Task: estimate the PET-OMAD-S (machine-learned potential) result for Zn3SeTe2 (space group No. 164).
Answer: energy of formation -0.24 eV per atom

Q: What does LDA give for MgNiS2 (space group Fd-3m)?
A: The calculated band gap is 0.00 eV.

Q: What does WC give for a nanosheet of YF?
A: The density of states within about 0.2 eV of the Fermi level is 1.752 states/eV per atom.

Q: What does HSE06 give for Si2GeSn (space group R3m) (+1.6% uniaxial strain along [1-100])?
A: The calculated smallest direct gap is 0.323 eV.

Task: estimate the r2SCAN+D4 result for AgBiPI (space group No. 160).
Answer: energy of formation -0.14 eV per atom

Q: What does PBEsol give for AgCuCoSn (space group No. 25) (under +4.5% shear between [010] and [100])?
A: The mean distance to the nearest neighbour is 2.618 Å, the shortest distance from Ag to its first shell of neighbours is 2.722 Å and the longest distance from Ag to its first shell of neighbours is 2.963 Å.

Q: What does HSE06@PBE give for Ba4GaTaO8 (space group C2/m) (+2.4% uniaxial strain along [100])?
A: The calculated band gap is 4.97 eV.

Q: What does PBE give for γ-ZrH (space group P42/mmc)?
A: The lowest optical phonon at the zone centre (negative if imaginary) is 141.5 cm⁻¹.

Q: What does PBE give for Sc4Co7Ge6 (space group Im-3m)?
A: The energy of formation is -0.61 eV per atom.

Q: What does LDA give for MgZnO2 (space group P3m1)?
A: The energy relative to the Cm structure is -1.78 meV/atom.

Task: estimate the PBE result for ordered Sn0.6Ge0.3Si0.1 (space group No. 160) (biaxially strained by +1.6% in the (0001) plane, cell otherwise fixed).
Answer: density of states within about 0.2 eV of the Fermi level 0.155 states/eV per atom, energy relative to the unstrained cell 4.665 meV/atom and mean in-plane stress, positive in tension 1.543 GPa

Q: What does PBEsol give for WCoNi2 (space group No. 47) (remark: not the ground state)?
A: The energy of formation is 0.06 eV per atom.

Q: What does MACE-MPA-0 (machine-learned potential) give for ZrNbNO3 (space group No. 4)?
A: The lowest optical phonon at the zone centre (negative if imaginary) is 116.3 cm⁻¹.

Q: What does r²SCAN give for Pt3PdGeSi3 (space group No. 6)?
A: The density of states within about 0.2 eV of the Fermi level is 0.234 states/eV per atom.

Q: What does LAK give for SrPbHf2O6 (space group No. 25)?
A: The volume is 14.3 Å³ per atom.

Q: What does PBE+U give for K3MnTi7O17 (space group Cm)?
A: The volume is 13.2 Å³ per atom.

Task: estimate the PBEsol result for CuZnSn2O6 (space group No. 146) (under 4 GPa).
Answer: density of states at the Fermi level 0.460 states/eV per atom, spin polarisation near the Fermi level -100 % and largest spin moment on one atom 0.607 μB

Task: estimate the PET-OMat-S (machine-learned potential) result for TiMo4 (space group No. 166) (under 6 GPa).
Answer: volume 15.8 Å³ per atom

Task: estimate the LDA result for ordered Mg0.25Zn0.75O (space group No. 156) (biaxially strained by -1% in the (0001) plane).
Answer: energy relative to the unstrained cell 1.554 meV/atom and mean in-plane stress, positive in tension -2.201 GPa

Q: What does PET-MAD-S 1.6 (machine-learned potential) give for Li6CSe (space group No. 187)?
A: The shear modulus (Hill average) is 18.37 GPa, the Young's modulus (Hill average) is 46.99 GPa, the elastic constant C11 is 64.20 GPa, the elastic constant C12 is 38.54 GPa, the elastic constant C13 is 4.93 GPa and the elastic constant C33 is 93.28 GPa.

Q: What does MACE-MPA-0 (machine-learned potential) give for MgPdO2 (space group R-3m) (on the lattice of MgNiO2) (remark: without LO-TO splitting)?
A: The top optical phonon is 511 cm⁻¹.

Q: What does PBEsol give for In2Ga2As3P (space group No. 156) (biaxially strained by +1% in the (10-10) plane)?
A: The lattice constant c is 13.70 Å, the density is 5.177 g/cm³, the mean distance to the nearest neighbour is 2.491 Å, the shortest distance from As to its first shell of neighbours is 2.484 Å, the longest distance from As to its first shell of neighbours is 2.653 Å and the strain normal to the (10-10) plane is -0.687 %.

Q: What does PBEsol give for NaFeMnO4 (space group No. 74) (under uniaxial strain of -0.75% in the [001] direction)?
A: The density of states within about 0.4 eV of the Fermi level is 0.346 states/eV per atom, the spin polarisation near the Fermi level is -9.08 % and the largest spin moment on one atom is 3.835 μB.

Task: estimate the HSE06@PBE result for Cd3F2Br2Cl2 (space group No. 69) (under uniaxial strain of -1% in the [010] direction).
Answer: calculated smallest direct gap 3.587 eV

Task: estimate the HSE06@PBE result for Ca3PbSe4 (space group No. 47).
Answer: calculated smallest direct gap 2.501 eV

Task: estimate the GFN1-xTB (tight binding) result for W3MoS2Se6 (space group P3m1) (-1.6% biaxial strain in the (0001) plane).
Answer: volume 18.0 Å³ per atom

Measurements on Co2Al5 (P63/mmc) find a = 7.671, c = 7.62 Å (hexagonal) and a density of 4.329 g/cm³ (X-ray).
Task: estimate the PBEsol result for Co2Al5 (space group No. 194).
Answer: lattice constant a 7.609 Å, lattice constant c 7.522 Å, density 4.452 g/cm³, mean distance to the nearest neighbour 2.365 Å, shortest distance from Al to its first shell of neighbours 2.322 Å and longest distance from Al to its first shell of neighbours 3.059 Å

Task: estimate the PBE result for TiSiC2 (space group P63mc) (-1.5% uniaxial strain along [0001]).
Answer: energy relative to the unstrained cell 2.714 meV/atom and uniaxial stress, positive in tension -4.725 GPa

Task: estimate the PBEsol result for Ni3Cu (space group No. 47).
Answer: energy of formation 0.04 eV per atom

When unstrained ReO3 (Pm-3m) is measured, the volume is 13.02 Å³/atom (diffraction).
Q: What does MACE-MPA-0 (machine-learned potential) give for cubic ReO3 (space group Pm-3m) (-1% uniaxial strain along [001])?
A: The volume is 13.5 Å³ per atom.

When InN (wurtzite, P63mc) is measured, the band gap is 0.7 eV (298 K, approximate).
Q: What does r2SCAN+SOC give for rock-salt InN (space group Fm-3m)?
A: The calculated band gap is 0.51 eV.

Task: estimate the PBEsol result for CsCuBr3 (space group No. 20).
Answer: energy of formation -1.07 eV per atom